According to GGA-PBEsol, AlTaO4 (aluminum orthotantalate) [#60] (biaxially strained by +1% in the (001) plane, cell otherwise fixed) has an electron effective mass m* of 0.88 m_0.

According to PET-OMat-S (machine-learned potential), Al6SbAs5 [#156] has a minimum optical phonon frequency ω_min at the Γ point (imaginary modes negative) of 39.97 cm^-1.

At the GGA-PBE level, TiPt2NiSi4 [#6] (+1.5% [010] uniaxial strain) shows a longest Pt–X distance (X = first-shell neighbor) of 2.983 angstrom and a strain averaged over the two transverse directions of -0.519 %.

According to PET-MAD-S 1.6 (machine-learned potential), a sheet of CdPb5O6 (-0.5% in-plane uniaxial strain perpendicular to the shortest lattice vector) has a strain energy of 0.027 meV/atom and a σ2D (uniaxial, tensile positive) of -0.044 N/m.

At the HSE06@PBE level, chalcopyrite AgGaSe2 [I-42d] (-1.2% biaxial strain in the (001) plane) shows a theoretical band gap of 1.3 eV. In the lab, unstrained AgGaSe2 (chalcopyrite, I-42d) shows a band gap of 1.83 eV (300 K).

At the GGA-PBE level, AgAl [#166] (R-3m before relaxation) shows a volume of 17 Å³/atom. Measurements on AgAl (R-3m) find a volume of 17.18 Å³/atom (diffraction).

At the PET-OMat-S (machine-learned potential) level, AgZn2GaO4 [#10] (at 2 GPa) shows a volume of 12 Å³/atom.

According to DFT-LDA, ZrVSiGe [#25] (at 10 GPa) has a theoretical band gap of 0.0 eV.

At the GGA-PBEsol level, LaP5 [P21/m] (+1.5% biaxial strain in the (001) plane, other dimensions held) (remark: doubtful: this method may have relaxed the cell to another structure than the given one) shows a strain energy of 4.434 meV/atom and an average of the two in-plane principal stresses (tension taken as positive) of 2.341 GPa.

According to GGA-PBE, YAlO3 (yttrium monoaluminate) [#146] has a theoretical minimum direct energy gap of 4.159 eV.

According to MACE-MPA-0 (machine-learned potential), CsLiNb2S6 [#155] (remark: without LO-TO splitting) has a highest-frequency Γ mode without LO–TO splitting of 379 cm^-1.

At the AM05 level, fcc elemental iron [#225] (remark: not the ground state; doubtful) shows a volume of 10 Å³/atom. In the lab, it shows a volume of 11.58 Å³/atom (diffraction).

According to GGA-PBEsol, Ca3Ag3P2Bi [#174] has a minimum optical phonon frequency ω_min at the Γ point (imaginary modes negative) of 71.90 cm^-1.

At the revPBE level, NbWTi2O8 [#44] (+2% [010] uniaxial strain) shows a theoretical band gap of 0.0 eV.

According to GGA-PBE, CeOS [F-43m] has an electron effective mass m* of 2.81 m_0.

According to PET-OMat-S (machine-learned potential), HfZn2Al [#123] (at the lattice parameters of HfZn2Ga) has a single-crystal elastic constant C44 of 68.36 GPa, a Poisson's ratio (Hill) of 0.260, a longitudinal wave speed cL in a polycrystal of 4.639 km/s, a shear sound speed (polycrystalline) of 2.642 km/s and an elastic-constant Debye temperature TD of 343.6 K.

According to GGA-PBEsol, PtAl3 [#123] has a density of electronic states g(E) within roughly 0.2 eV on either side of the Fermi level of 0.323 states/eV per atom.

At the PET-MAD-S 1.6 (machine-learned potential) level, Pb2Si3Ge5 [I-4m2] shows a single-crystal elastic constant C44 of 38.57 GPa.

According to GGA-PBEsol, CsLiTaNbO6 [R3m] has a shear sound speed (polycrystalline) of 2.161 km/s and an elastic-constant Debye temperature TD of 305.7 K.

At the GGA-PBE level, a sheet of ordered Sn0.5Ge0.5Se2 shows a theoretical band gap of 0.3 eV.

According to GGA-PBE, Mg3PAs [#67] has a volume of 23 Å³/atom.

According to PBE+U, YMnTlO4 [#129] has a lattice parameter a of 3.727 angstrom and a c-axis lattice parameter of 14.56 angstrom.

At the LDA (VWN) level, HgCl (mercury monochloride) [#139] shows a directional harmonic mean hole mass ⟨1/mh*⟩⁻¹ of 1.248 m_0.

According to GGA-PBE, Si3C2Ge [Cmc21] (remark: doubtful) has a density of electronic states g(E) within roughly 0.4 eV on either side of the Fermi level of 0.188 states/eV per atom.

At the GGA-PBEsol level, 3R-CuYO2 ([0001]–[1-100] shear strain: +2.25%) (remark: doubtful) shows a directional harmonic mean hole mass ⟨1/mh*⟩⁻¹ of 1.609 m_0.

At the SCAN level, YSc [#187] shows a density of electronic states g(E) within roughly 0.2 eV on either side of the Fermi level of 1.921 states/eV per atom and an average Fermi velocity of 2.430 10⁵ m/s.

According to GGA-PBEsol, L10 ZnPd [P4/mmm] has a density of electronic states g(E) within roughly 0.2 eV on either side of the Fermi level of 0.214 states/eV per atom and an average Fermi velocity of 10.81 10⁵ m/s.

According to rev-vdW-DF2, ordered Ta0.75Nb0.25N [#5] (remark: doubtful) has an electron effective mass m* of 0.53 m_0.

At the GGA-PBE level, MoNi2Cu [#187] shows a theoretical band gap of 0.0 eV.

At the GGA-PBEsol level, Hf2ZrTiO8 [#160] shows a volume of 10 Å³/atom.

According to GGA-PBE, ordered Ge0.25Si0.75O2 [#10] (-3.6% [100] uniaxial strain) has a longest Ge–X distance (X = first-shell neighbor) of 1.934 angstrom and a strain averaged over the two transverse directions of 1.008 %.

At the PET-OMat-S (machine-learned potential) level, K2MgZnH6 [#225] shows a volume of 12 Å³/atom.